Ni4P12Sr in #204 by r²SCAN => volume 14.6 Å³ per atom
MgMnPd in #129 by r²SCAN => volume 15.9 Å³ per atom
Be2C3Si2 in #119 by HSE06 => volume 8.7 Å³ per atom
Cu3Pt in #221 by r²SCAN => volume 12.5 Å³ per atom
In11S16 in C2/m by PBEsol => volume 23.4 Å³ per atom
AuPd2Ra2 in #64 by r²SCAN => volume 28.1 Å³ per atom
S2Ti in #64 by rev-vdW-DF2 => volume 19.5 Å³ per atom [lab value: S2Ti (C2/m): volume = 39.12 Å³/atom (diffraction)]
Au3Pt in #139 by r²SCAN => volume 16.9 Å³ per atom
Hg3O7S2 in #13, non-spin-polarized by rev-vdW-DF2 => volume 17.0 Å³ per atom
As2Te2W in #160 by r²SCAN+rVV10 => volume 26.0 Å³ per atom
La3Mg in #221 by r²SCAN => volume 33.8 Å³ per atom
N2O3Ti3 in #63 by r²SCAN => volume 11.4 Å³ per atom
Hg2Rb2Sb4SnZn in #18 by HSE06 => volume 37.7 Å³ per atom
Bi3Ge3LaS9Se3 in #9 by r²SCAN => volume 25.2 Å³ per atom
BBe4 in #87 by r²SCAN => volume 7.5 Å³ per atom [lab value: BBe4 (P4/nmm): volume = 8.00 Å³/atom (diffraction)]
Ir5Li3NiZn in #8 by PBEsol => volume 13.0 Å³ per atom
Ba9O8 in I4/mmm by r²SCAN+rVV10 => volume 22.4 Å³ per atom
CN3Ta4 in #187 by r²SCAN => volume 10.9 Å³ per atom
Al2CdGeN4 in #31 by r²SCAN+rVV10 => volume 11.6 Å³ per atom
RaS3Sn in #62 by HSE06+D3 => volume 24.5 Å³ per atom
B2CoCrO6 in #15 by r²SCAN+U => volume 8.3 Å³ per atom
Be4HgSe3Te in #8 by r²SCAN => volume 20.2 Å³ per atom
Lu6O12Te in #148 by HSE06 => volume 12.9 Å³ per atom
FeCo3Ni2 in P-62m by r²SCAN => volume 10.8 Å³ per atom
Zr6N5 in C2/m by r²SCAN => volume 13.2 Å³ per atom
AsRuSe in #7 by vdW-DF-cx => volume 17.5 Å³ per atom
B4Ti4Zn in #71 by r²SCAN => volume 10.9 Å³ per atom
SbOF in P21/c by vdW-DF-cx => volume 16.3 Å³ per atom [lab value: SbOF (Pnma): volume = 16.62 Å³/atom (diffraction)]
Ni3PdZn4 in #123 by r²SCAN => volume 12.2 Å³ per atom
CH2O2F2·HF in #4 by r²SCAN+rVV10 => volume 8.8 Å³ per atom
Pu2C3-type C3La2 by r²SCAN => volume 17.2 Å³ per atom [lab value: volume = 17.14 Å³/atom (diffraction)]
S2Te in #164 by HSE06+D3 => volume 22.9 Å³ per atom